DFT results

With BLYP, we obtain for eta-Ni$_{2}$Ti$_{4}$O an effective isotropic shear modulus μ of 62.3 GPa, a polycrystalline Young's modulus E of 165 GPa, an isotropic Poisson ratio ν of 0.324, an elastic constant C$_{11}$ of 244 GPa, an elastic constant C$_{12}$ of 113 GPa and an elastic constant C$_{13}$ of 113 GPa. Experimentally, Ni2Ti4O (phase not stated) has a Young's modulus of 261.9 GPa (reaction phase in brazed joint, nanoindentation).

Calculations on β-gallia with BEEF-vdW yield an effective isotropic shear modulus μ of 67.7 GPa, a polycrystalline Young's modulus E of 177 GPa, an isotropic Poisson ratio ν of 0.303, an elastic constant C$_{11}$ of 206 GPa, an elastic constant C$_{12}$ of 108 GPa and an elastic constant C$_{13}$ of 106 GPa. Measurements on it find a shear modulus of 79.9 GPa (single crystal, resonant ultrasound spectroscopy), a Young's modulus of 228 GPa (β, 298 K, Voigt average of measured single-crystal stiffnesses) and a Poisson's ratio of 0.31 (single crystal, resonant ultrasound spectroscopy).

Calculations on chromium aluminium carbide MAX phase with r²SCAN+D4 yield an effective isotropic shear modulus μ of 137 GPa, a polycrystalline Young's modulus E of 325 GPa, an isotropic Poisson ratio ν of 0.183, an elastic constant C$_{11}$ of 355 GPa, an elastic constant C$_{12}$ of 66.1 GPa and an elastic constant C$_{13}$ of 85.7 GPa. In experiments on Cr2AlC (P63/mmc), the shear modulus is 116 GPa (211 MAX phase), the Young's modulus is 299 GPa (polycrystal, sintered, density 4.95 g/cm3, parallel to compaction direction) and the Poisson's ratio is 0.2.

Calculations on perovskite KNiF3 (space group Pm-3m) with revPBE yield an effective isotropic shear modulus μ of 34.9 GPa, a polycrystalline Young's modulus E of 88.7 GPa, an isotropic Poisson ratio ν of 0.271, an elastic constant C$_{11}$ of 116 GPa, an elastic constant C$_{12}$ of 38.6 GPa and an elastic constant C$_{13}$ of 38.6 GPa. In experiments on it, the shear modulus is 45.6 GPa (cubic perovskite, 298 K, Hill average of measured single-crystal elastic constants, ultrasonic pulse) and the Poisson's ratio is 0.273 (perovskite, 298 K, Hill average of measured single-crystal constants, ultrasonic pulse).

Calculations on tetragonal TlInSe2 (space group I4/mcm) with BEEF-vdW yield an effective isotropic shear modulus μ of 11.2 GPa, a polycrystalline Young's modulus E of 28.7 GPa, an isotropic Poisson ratio ν of 0.281, an elastic constant C$_{11}$ of 33.8 GPa, an elastic constant C$_{12}$ of 13.3 GPa and an elastic constant C$_{13}$ of 10.7 GPa. When it is measured, the C11 is 42.11 GPa (single crystal, ultrasonic pulse-echo overlap), the C12 is 12.59 GPa (single crystal, ultrasonic pulse-echo overlap) and the C13 is 8.93 GPa (single crystal, ultrasonic pulse-echo overlap).

With r²SCANh, we obtain for A7 elemental antimony an effective isotropic shear modulus μ of 25.2 GPa, a polycrystalline Young's modulus E of 60.8 GPa, an isotropic Poisson ratio ν of 0.208, an elastic constant C$_{11}$ of 100 GPa, an elastic constant C$_{12}$ of 27.7 GPa and an elastic constant C$_{13}$ of 19.9 GPa. As measured, Sb (R-3m) has a shear modulus of 19.61 GPa (polycrystal, 298 K), a Young's modulus of 78 GPa (rhombohedral), a Poisson's ratio of 0.25 (α-As type), a C11 of 99.4 GPa (295 K, quoted from Pace et al.), a C12 of 32.2 GPa (α-As type) and a C13 of 26.4 GPa (single crystal, 298 K).

Calculations on Fe2SiO4 (space group Pnma) with PBE+U yield an effective isotropic shear modulus μ of 31.9 GPa, a polycrystalline Young's modulus E of 87.8 GPa, an isotropic Poisson ratio ν of 0.377, an elastic constant C$_{11}$ of 150 GPa, an elastic constant C$_{12}$ of 83.9 GPa and an elastic constant C$_{13}$ of 77.8 GPa. As measured, it has a shear modulus of 50.7 GPa (295 K, Voigt-Reuss-Hill average of measured elastic constants), a Young's modulus of 141 GPa (296 K, from the bulk modulus and Poisson's ratio measured by Chung) and a Poisson's ratio of 0.332 (295 K, Voigt-Reuss-Hill average of measured elastic constants).

Calculations on rutile magnesium difluoride (space group P4$_{2}$/mnm) with OFR2 yield an effective isotropic shear modulus μ of 52.0 GPa, a polycrystalline Young's modulus E of 134 GPa, an isotropic Poisson ratio ν of 0.287, an elastic constant C$_{11}$ of 138 GPa, an elastic constant C$_{12}$ of 97.5 GPa and an elastic constant C$_{13}$ of 67.6 GPa. Experimentally, MgF2 (P42/mnm) has a shear modulus of 53.9 GPa, a Young's modulus of 114 GPa (298 K, Irtran 1), a Poisson's ratio of 0.269, a C11 of 140.8 GPa (single crystal, 300 K), a C12 of 90.03 GPa (single crystal, 300 K) and a C13 of 64.17 GPa (single crystal, 300 K).

With BLYP, we obtain for gupeiite (triiron silicide) an effective isotropic shear modulus μ of 73.8 GPa, a polycrystalline Young's modulus E of 196 GPa, an isotropic Poisson ratio ν of 0.331, an elastic constant C$_{11}$ of 248 GPa, an elastic constant C$_{12}$ of 166 GPa and an elastic constant C$_{13}$ of 166 GPa. As measured, Fe3Si (Fm-3m) has a shear modulus of 88 GPa (experimental value quoted from Rausch and Kayser), a Young's modulus of 203.07 GPa, a C11 of 234.09 GPa (DO3) and a C12 of 156.27 GPa (DO3).

Calculations on chalcopyrite CGSe with vdW-DF3-opt2 yield an effective isotropic shear modulus μ of 28.0 GPa, a polycrystalline Young's modulus E of 73.3 GPa, an isotropic Poisson ratio ν of 0.311, an elastic constant C$_{11}$ of 87.9 GPa, an elastic constant C$_{12}$ of 53.3 GPa and an elastic constant C$_{13}$ of 53.1 GPa.

Calculations on B2 CdTm with DFT (r2SCAN) yield an effective isotropic shear modulus μ of 32.9 GPa, a polycrystalline Young's modulus E of 84.9 GPa, an isotropic Poisson ratio ν of 0.290, an elastic constant C$_{11}$ of 89.3 GPa, an elastic constant C$_{12}$ of 56.3 GPa and an elastic constant C$_{13}$ of 56.3 GPa.

With optB86b-vdW, we obtain for Ca2N (space group R-3m) an effective isotropic shear modulus μ of 16.5 GPa, a polycrystalline Young's modulus E of 43.2 GPa, an isotropic Poisson ratio ν of 0.306, an elastic constant C$_{11}$ of 105 GPa, an elastic constant C$_{12}$ of 29.1 GPa and an elastic constant C$_{13}$ of 6.9 GPa.